LiSrCuClF5 (space group P1) was studied in hybrid DFT (HSE06), where its magnetic moment equals 0.22 μB/atom.
Within optB88-vdW, platinum manganese (space group Pmma) is found to have a magnetic moment of 0.00 μB/atom.
Heusler MnCo2Ti (space group Fm-3m) was studied in revTPSS, where its magnetic moment equals 1.25 μB/atom.
RuCo2Ni2 (space group C2/m) was studied in MS-PBEl, where its magnetic moment equals 0.94 μB/atom.
Within DFT-PBEsol, Mn5Ir (space group C2/m) (remark: not the ground state) is found to have a magnetic moment of 0.21 μB/atom.
CoPtF6 (space group R-3) (under an applied pressure of 3 GPa) was studied in SCAN+rVV10, where its magnetic moment equals 0.38 μB/atom.
Within TASK, Fe2Pt2Al (space group C2/m) is found to have a magnetic moment of 1.29 μB/atom.
SrCuFeB2 (space group I-4m2) was studied in DFT-PBEsol, where its magnetic moment equals 0.05 μB/atom.
Within DFT (r2SCAN), V6GeSn5 (space group P3m1) (remark: doubtful) is found to have a magnetic moment of 0.07 μB/atom.
Within DFT-PBEsol, Mn2FeAl (space group P4/mmm) is found to have a magnetic moment of 1.34 μB/atom.
Within SCAN+rVV10, Fe5Ni (space group P4/mmm) (uniaxial strain ε = -3% along [001]) (remark: not the ground state) is found to have a magnetic moment of 2.43 μB/atom.
Within DFT-PBEsol, TiNb2Mn3 (space group P4/mmm) (+1% strain along the [100] axis, no transverse cell relaxation) is found to have a magnetic moment of 0.05 μB/atom.
Within DFT-PBEsol, Ba2Fe2OSe2F2 (space group I4/mmm) is found to have a magnetic moment of 0.88 μB/atom.
Within DFT (r2SCAN), Sc3Ti3W2Zn4 (space group I4/mmm) is found to have a magnetic moment of 0.09 μB/atom.
Within DFT-PBEsol, full-Heusler MnFe2Si (uniaxial strain ε = -0.75% along [001]) is found to have a magnetic moment of 0.75 μB/atom. In the lab, unstrained MnFe2Si (Fm-3m) shows a saturation moment per atom of 0.65 μB (magnetization).
Sc2TiInO (space group P4/mmm) was studied in hybrid DFT (HSE06), where its magnetic moment equals 0.34 μB/atom.
Mn6Bi3SeS2 (space group C2/m) was studied in optB88-vdW, where its magnetic moment equals 2.08 μB/atom.
CsCl-type cobalt monosilicide (space group Pm-3m) ([001]–[110] shear strain: +6.75%) was studied in hybrid DFT (HSE06), where its magnetic moment equals 0.48 μB/atom.
Pr2Ti2O5S2 (space group I4/mmm) was studied in DFT (r2SCAN), where its magnetic moment equals 0.36 μB/atom.
La2Mn2O3Te2 (space group I4/mmm) (on the lattice of La2Mn2O3Se2) was studied in DFT (r2SCAN), where its magnetic moment equals 0.00 μB/atom.
MnCo5 (space group P-62m) was studied in DFT-PBEsol (remark: doubtful), where its magnetic moment equals 0.54 μB/atom.
Within optB86b-vdW, Co2PdPt (space group P4/mmm) is found to have a magnetic moment of 1.11 μB/atom.
Within WC, CoCu2In2 (space group P3m1) (constrained to the CoAu2In2 lattice) is found to have a magnetic moment of 0.23 μB/atom.
chromium diantimonide (space group I4/mcm) was studied in DFT-PBEsol, where its magnetic moment equals 0.63 μB/atom. When it is measured, the saturation moment per atom is 0.4 μB (saturation moment).
Mn2Fe2N (space group P4/mmm) was studied in hybrid DFT (HSE06), where its magnetic moment equals 2.64 μB/atom.
Cu2MnZrS4 (space group Fmm2) was studied in DFT (r2SCAN), where its magnetic moment equals 0.00 μB/atom.
Within PBEsol+SOC, MnFe2Al3 (space group P4/mmm) is found to have a magnetic moment of 0.52 μB/atom.
Within mBEEF, MnSn2 (space group I4/mcm) is found to have a magnetic moment of 1.07 μB/atom.
Co2PdPt5 (space group I4/mmm) (uniaxial strain ε = +1.2% along [001]) was studied in DFT-PBEsol, where its magnetic moment equals 0.72 μB/atom.
Within vdW-DF, LaMn2GeSi (space group I4mm) is found to have a magnetic moment of 0.82 μB/atom.
Within hybrid DFT (HSE06), FePtNi (space group I4mm) (remark: doubtful: it relaxed to a cell whose proportions differ from the given one's by over 8%) is found to have a magnetic moment of 1.56 μB/atom.
ZnFeSe2 (space group P-4m2) was studied in sX-LDA (remark: not the ground state), where its magnetic moment equals 1.00 μB/atom.